First-principles data

AlCl3 (space group R-3), at 3 GPa | vdW-DF2 | volume 21.2 A^3/atom; vs experimental value: AlCl3 (C2/m) at ambient pressure: volume 22.09 Å³/atom (diffraction)
Y2HfP3 (space group P-3m1) | BEEF-vdW | volume 20.9 A^3/atom
WRu3 (space group I4/mmm) | MACE-MPA-0 (machine-learned potential) | volume 14.5 A^3/atom
Mg3ZnO4 (space group R-3m) | DFT (PBEsol) | volume 9.4 A^3/atom
wurtzite InSb | HSE06 hybrid DFT | volume 35.1 A^3/atom; vs experimental value: InSb (F-43m): volume 33.98 Å³/atom (diffraction)
Sc4InSiC2 (space group P-6m2) | SevenNet-l3i5 (machine-learned potential) | volume 17.4 A^3/atom
CuAgAl2C2O2Cl8 (space group P1), -0.75% [010] uniaxial strain | r2SCAN+D3(BJ) | volume 23.6 A^3/atom
Zr3Pt4As4 (space group I-42m) | PET-OMAD-S (machine-learned potential) | volume 20.5 A^3/atom
LaRh2Pt3 (space group Cmmm) | DFT (PBEsol) | volume 17.7 A^3/atom
InGeS3 (space group P-31m) | r2SCAN+rVV10 | volume 22.9 A^3/atom
Fr2AgYBr2Cl4 (space group I4/mmm) | optB86b-vdW | volume 32.0 A^3/atom
ordered In0.25Ga0.75P0.5Sb0.5 (space group P3m1) | r2SCAN+D3(BJ)-ATM | volume 25.5 A^3/atom